[r2SCAN+D3(BJ)] monoclinic C₂₈H₁₆N₂ (C2/c, No. 15), shear strain of +1.2% between the [010] and [001] directions (remark: doubtful): hole effective mass (harmonic mean over directions) = 4.755 m0
[TPSS] tetragonal Hf₂RuPdP₂ (P4̄m2, No. 115): hole effective mass (harmonic mean over directions) = 0.623 m0
[MS0] orthorhombic BaAu₂SiSe₄ (I222, No. 23): hole effective mass (harmonic mean over directions) = 0.507 m0
[rMGGAC] trigonal AlAsSiS (P3m1, No. 156), under biaxial strain of -1% in the (0001) plane: hole effective mass (harmonic mean over directions) = 0.650 m0, median photon energy hν for optical transitions = 5.738 eV
[r2SCAN-L] triclinic La₂AgAuO₄ (P1̄, No. 2) (remark: doubtful): hole effective mass (harmonic mean over directions) = 0.899 m0
[PBEsol] monoclinic BaSbO₃ (C2/m, No. 12), uniaxially strained by +2.25% along [001] (remark: doubtful): hole effective mass (harmonic mean over directions) = 0.643 m0
[PBEsol] ZnTe (P6422), -3% biaxial strain in the (10-10) plane, other dimensions held: hole effective mass (harmonic mean over directions) = 0.135 m0, E_strained − E_unstrained = 23.23 meV/atom, average in-plane normal stress (+ tensile, − compressive) = -4.756 GPa; vs experimental value: unstrained ZnTe (F-43m): hole mass 0.65 m_e (298 K)
[WC] cubic BaSiO₃ (Pm3̄m, No. 221), at the lattice parameters of SrSiO₃: hole effective mass (harmonic mean over directions) = 0.666 m0
[r2SCAN+rVV10] hexagonal WSe₂ (P6̄m2, No. 187): hole effective mass (harmonic mean over directions) = 0.919 m0; vs experimental value: WSe2 (1H monolayer, P63/mmc): hole mass 0.4 m_e (monolayer, doped, scanning SET compressibility)
[r2SCAN] monoclinic Ga₂Al₄P₃As₃ (Pm, No. 6), -1.5% biaxial strain in (001), no Poisson relaxation: hole effective mass (harmonic mean over directions) = 0.272 m0, E_strained − E_unstrained = 6.500 meV/atom, average in-plane normal stress (+ tensile, − compressive) = -3.290 GPa
[MS0] trigonal In₅AlP₄As₂ (P3m1, No. 156): hole effective mass (harmonic mean over directions) = 0.163 m0
[r2SCAN+D3(BJ)-ATM] C6Cl6 (P21/c), +1% biaxial strain in the (100) plane: hole effective mass (harmonic mean over directions) = 3.117 m0, E_strained − E_unstrained = 0.167 meV/atom, average in-plane normal stress (+ tensile, − compressive) = 0.153 GPa
[PBEsol] trigonal GaAl₂P₃ (P3m1, No. 156): hole effective mass (harmonic mean over directions) = 0.285 m0
[r2SCAN] trigonal ordered Sn₀.₅Si₀.₅O₂ (P312, No. 149), under biaxial strain of -3% in the (0001) plane: hole effective mass (harmonic mean over directions) = 1.090 m0, E_strained − E_unstrained = 10.12 meV/atom, average in-plane normal stress (+ tensile, − compressive) = -2.271 GPa
[HSE06] Ca2PtO4 (Cmmm), at 6 GPa (remark: doubtful): hole effective mass (harmonic mean over directions) = 1.621 m0
[optB86b-vdW] orthorhombic CO₂ (Cmce, No. 64), at 2 GPa: hole effective mass (harmonic mean over directions) = 2.422 m0
[rVV10] alpha-KrF₂, at 4 GPa (remark: doubtful): hole effective mass (harmonic mean over directions) = 2.021 m0
[LDA] trigonal GaSF (P3m1, No. 156), at 1 GPa: hole effective mass (harmonic mean over directions) = 1.565 m0
[PBEsol] tetragonal NaYSn₂O₆ (P4/mmm, No. 123), at the lattice parameters of NaLaSn₂O₆: hole effective mass (harmonic mean over directions) = 1.631 m0
[LAK] tetragonal Sr₃Al₂O₆ (I4/mmm, No. 139), under biaxial strain of +2.4% in the (100) plane: hole effective mass (harmonic mean over directions) = 1.129 m0
[rev-vdW-DF2] rhombohedral CsLuCl₂Br₂ (R3m, No. 160), at 1.5 GPa (remark: doubtful): hole effective mass (harmonic mean over directions) = 1.354 m0
[TASK] rhombohedral Al₃ScO₆ (R3̄, No. 148) (remark: doubtful): hole effective mass (harmonic mean over directions) = 3.742 m0
[r2SCAN] In4Ga3AlSb8 (P-4m2) (remark: doubtful: the gap is so narrow that the bands may be inverted): hole effective mass (harmonic mean over directions) = 0.043 m0
[SOGGA11] monoclinic Li₃Y₃Pd₂PtSi₃ (Cc, No. 9): hole effective mass (harmonic mean over directions) = 0.263 m0, energy relative to the ordered Imm2 structure = 0.042 meV/atom